Computed values

At the PBE level, KNaLi<sub>2</sub>Se<sub>2</sub> [P4mm] shows a static dielectric constant of 12.2.

At the PBEsol level, HgAs<sub>2</sub>O<sub>6</sub> [P-31m] shows a static dielectric constant of 13.4.

At the PBEsol level, Na<sub>2</sub>PdC<sub>2</sub> [P-3m1] (remark: doubtful) shows a static dielectric constant of 12.5.

According to PBE, gallium phosphide (GaP) [R-3m] ((10-10) plane strained biaxially by -1.6%) (remark: doubtful) has a static dielectric constant of 13.7. In experiments on unstrained GaP (cubic, F-43m), the static permittivity is 11.1.

At the PBEsol level, LaH<sub>3</sub>O<sub>3</sub> [P6<sub>3</sub>] shows a static dielectric constant of 16.4.

At the PBE level, aluminum arsenide (AlAs) ((001) plane strained biaxially by -4.5%) shows a static dielectric constant of 11.4. In the lab, unstrained AlAs (zincblende, F-43m) shows a static permittivity of 10.1 (300 K).

According to PBEsol, calcite-type sodium nitrate ((0001) plane strained biaxially by +1.2%) has a static dielectric constant of 5.5. Experimentally, unstrained NaNO3 (R-3c) has a static permittivity of 5.2 (293 K).

At the PBEsol level, zinc-blende CdTe [F-43m] (remark: doubtful) shows a static dielectric constant of 12.4. In experiments on CdTe (F-43m), the static permittivity is 10.2 (zincblende, 300 K).

According to PBEsol, Ba<sub>2</sub>SnTiO<sub>6</sub> [Fm-3m] (P = 3 GPa) has a static dielectric constant of 27.4.

At the PBEsol level, HZO (HfZrO<sub>4</sub>) [Cmmm] (P = 8 GPa) shows a static dielectric constant of 27.5. Experimentally, Hf0.5Zr0.5O2 (alloy, Pca21) has a static permittivity of 33.66 (at 100 kHz, 12 nm ALD ferroelectric film between TiN electrodes, annealed at 500 °C, from butterfly-shaped voltage sweep, capacitance-voltage).

According to PBEsol, xenotime yttrium phosphate has a static dielectric constant of 9.0. In experiments on it, the static permittivity is 8.1 (xenotime, natural mineral).

According to PBE, titanium orthosilicate (TiSiO<sub>4</sub>) [Cmmm] ((001) plane strained biaxially by -1%) (remark: doubtful) has a static dielectric constant of 134.4. Experiment gives Ti0.5Si0.5O2 (alloy) a static permittivity of 23 (sol-gel film calcined at 600 C, 0.5 kHz to 13 MHz, approximate).

At the PBE level, AgI [F-43m] (+3% biaxial strain in the (001) plane, other dimensions held) shows a static dielectric constant of 8.5. Experimentally, unstrained AgI (sphalerite, F-43m) has a static permittivity of 10.

According to PBEsol, SnSi<sub>5</sub>C<sub>6</sub> [P31m] has a static dielectric constant of 11.3.

At the PBEsol level, BZrN<sub>2</sub>Cl [I-4m2] shows a static dielectric constant of 18.6.

According to PBE, h-MgO [P63/mmc] (+2.25% uniaxial strain along [0001], other dimensions held) has a static dielectric constant of 9.0. In experiments on unstrained MgO (cubic, Fm-3m), the static permittivity is 10.

At the PBE level, Pb<sub>2</sub>SnTiO<sub>6</sub> [Pmm2] shows a static dielectric constant of 44.3. Measurements on Pb2SnTiO6 (alloy, P4mm) find a static permittivity of 941 (298 K, capacitance bridge).

At the r2SCAN level, anatase hafnium oxide shows a static dielectric constant of 12.7. In experiments on HfO2 (phase not stated), the static permittivity is 25 (bulk value).

According to PBEsol, TiO2 [Pnma] has a static dielectric constant of 13.3. When TiO2 (tetragonal) is measured, the static permittivity is 100 (at 1 MHz).

At the r2SCAN level, MgZnO<sub>2</sub> [P3m1] ((10-10) plane strained biaxially by -3%) shows a static dielectric constant of 14.5.

According to LDA, β-Zr<sub>2</sub>N<sub>2</sub>S has a static dielectric constant of 21.8.

According to PBEsol, GaAlAs<sub>2</sub> [Pmc2<sub>1</sub>] (remark: doubtful) has a static dielectric constant of 13.1.

At the PBEsol level, Al<sub>3</sub>GaAs<sub>4</sub> [P-43m] ((111) plane strained biaxially by -2.25%) (remark: doubtful) shows a static dielectric constant of 12.2.

At the PBEsol level, SrCa<sub>2</sub>F<sub>6</sub> [P-3m1] ((0001) plane strained biaxially by -3.6%) shows a static dielectric constant of 7.4.